Compound, Space group, Case, Theory, Remark, Result, measured
silver copper aluminum telluride (AgCuAl2Te4), #121, "(100) surface, 9.1-Å-thick slab", HSEsol, -, calculated smallest direct gap 1.461 eV, -
Cs2AsF5(100), #107, 16.5-Å-thick slab, DFT-HSE06, -, calculated smallest direct gap 5.923 eV, -
Ca2AsH, P4/nmm, -, DFT (LDA), -, calculated smallest direct gap 1.333 eV, -
cesium ytterbium iodide (CsYbI3), #62, "(001) surface, 12.5-Å-thick slab", HSEsol, 4f levels left out, calculated smallest direct gap 4.607 eV, -
magnesium titanium oxide (MgTiO3), #2, "(100) surface, 5.0-Å-thick slab", r²SCAN+rVV10, -, calculated smallest direct gap 4.076 eV, "bulk MgTiO3 (geikielite, R-3): band gap = 3.7 eV"
lead cadmium tin telluride (PbCdSn2Te4), #12, "(010) surface, 8.8-Å-thick slab", DFT-HSE06, -, calculated smallest direct gap 0.903 eV, -
Ga2O3, Pbcn, "(010) surface, 10.0 Å film", DFT-r2SCAN, -, calculated smallest direct gap 1.597 eV, "bulk Ga2O3 (β, C2/m): smallest direct gap = 4.9 eV (ARPES)"
BeSrSbH(11-20), #156, 8.4-Å-thick slab, DFT-HSE06, -, calculated smallest direct gap 2.044 eV, -
Zn4SSe3, Cm, "(010) surface, 7.9 Å film", BEEF-vdW, -, calculated smallest direct gap 2.030 eV, -
Al5P3As2, #5, -, DFT-PBEsol, -, calculated smallest direct gap 1.759 eV, -
tin sulfide (SnS), #129, "(001) surface, 11.5-Å-thick slab", DFT (LDA), -, calculated smallest direct gap 0.952 eV, "bulk SnS (orthorhombic, Pnma): smallest direct gap = 1.3 eV (approximate)"
celestine (SrSO4), #62, "(001) surface, 6.9-Å-thick slab", HSEsol, -, calculated smallest direct gap 6.874 eV, -
LaAlWO6, P312, "(11-20) surface, 7.6 Å film", DFT-HSE06, -, calculated smallest direct gap 4.365 eV, -
La2Si2O7, C2/m, "(110) surface, 11.4 Å film", r²SCAN+D4, -, calculated smallest direct gap 4.621 eV, -
sodium oxide (NaO), #71, "(010) surface, 14.5-Å-thick slab", HISS, -, calculated smallest direct gap 3.853 eV, -
hafnium iron germanide (HfFe2Ge), #225, -, HISS, -, calculated smallest direct gap 2.350 eV, -
TlCsTeSe2(010), #12, 5.4-Å-thick slab, DFT-HSE06, -, calculated smallest direct gap 2.080 eV, -
GeI2, #186, "nanosheet, 4 monolayers", DFT-HSE06, -, calculated smallest direct gap 2.705 eV; hole mass (harmonic mean over directions) 1.254 m_e, bulk GeI2 (P-3m1): band gap = 2.59 eV (optical measurement)
Ruddlesden–Popper TiLaNaO4(100), -, 9.4-Å-thick slab, DFT-HSE06, -, calculated smallest direct gap 4.303 eV, -
AgNO3, P21212, "(001) surface, 10.2 Å film", DFT-r2SCAN, -, calculated smallest direct gap 2.588 eV, -
lithium barium arsenide (Li2BaAs2), #139, "(100) surface, 11.2-Å-thick slab", HSE03, -, calculated smallest direct gap 0.772 eV, -
GaAgP2Se6, #163, "nanosheet, 2 monolayers", HSE06+D3, -, calculated smallest direct gap 1.809 eV, "bulk GaAgP2Se6 (α, orthorhombic, Pbca): band gap = 2.6 eV"
calcium zinc germanide (CaZnGe), #194, "(11-20) surface, 8.5-Å-thick slab", DFT-HSE06, -, calculated smallest direct gap 0.593 eV, -
InAl2NP2, I-4m2, "(100) surface, 5.6 Å film", DFT-HSE06, -, calculated smallest direct gap 0.878 eV, -